Simulation summary

monoclinic Ba2AgC [C2/m, No. 12] by DFT-r2SCAN => volume 32.2 Å³/atom
Mg3Bi2 [R-3] by DFT-r2SCAN => volume 31.6 Å³/atom
monoclinic CuFe(CO3)2 [C2, No. 5] by r2SCAN+U+rVV10 => volume 10.2 Å³/atom
monoclinic WNiCu2 [Pm, No. 6] by DFT-r2SCAN => volume 12.4 Å³/atom
trigonal TiTaN [P3m1, No. 156] by DFT-r2SCAN => volume 12.8 Å³/atom
orthorhombic BaCoN [Cmcm, No. 63] by DFT-PBEsol => volume 20.1 Å³/atom
orthorhombic FeSnAs [Pmn21, No. 31] by r2SCAN+rVV10 => volume 18.7 Å³/atom
trigonal NiPd2O5 [P-3, No. 147] by r2SCAN+U+rVV10 => volume 10.3 Å³/atom
triclinic Fe9O10 [P-1, No. 2] by r2SCAN+U => volume 10.4 Å³/atom
triclinic Mg2HgO3 [P-1, No. 2] by r2SCAN+rVV10 => volume 12.1 Å³/atom
monoclinic NiScO2 [C2/m, No. 12] by DFT-r2SCAN => volume 12.6 Å³/atom
trigonal SrYSnSb3 [P3m1, No. 156] by DFT-r2SCAN => volume 32.5 Å³/atom
alpha-MnAs [P63/mmc] by DFT-r2SCAN => volume 17.3 Å³/atom; vs experiment: MnAs (Pnma): volume = 16.73 Å³/atom (diffraction)
monoclinic In2SbSe5 [C2/m, No. 12] by r2SCAN+rVV10 => volume 25.9 Å³/atom
orthorhombic Ba2SnMo2N4 [Pmc21, No. 26] by DFT-r2SCAN => volume 19.6 Å³/atom
monoclinic ScZrF7 [P21, No. 4] by r2SCAN+rVV10 => volume 13.2 Å³/atom
monoclinic ScMnInBi3 [P2, No. 3] by r2SCAN+rVV10 => volume 25.4 Å³/atom
BiNi2AlO6 [C2] by r2SCAN+U+rVV10 => volume 11.6 Å³/atom
cubic BaAs2O6 [P4132, No. 213] by DFT-r2SCAN => volume 13.2 Å³/atom
trigonal Mg2Ti3 [P-3m1, No. 164] by DFT-r2SCAN => volume 19.1 Å³/atom
triclinic CoNbF6 [P-1, No. 2] by r2SCAN+U => volume 12.7 Å³/atom
monoclinic TiIrO4 [Pc, No. 7], spin-restricted by DFT-r2SCAN => volume 10.6 Å³/atom
monoclinic Ca4SnO5 [P21/m, No. 11] by DFT-r2SCAN => volume 14.7 Å³/atom
monoclinic Ge2NbO6 [C2/c, No. 15] by DFT-r2SCAN => volume 10.8 Å³/atom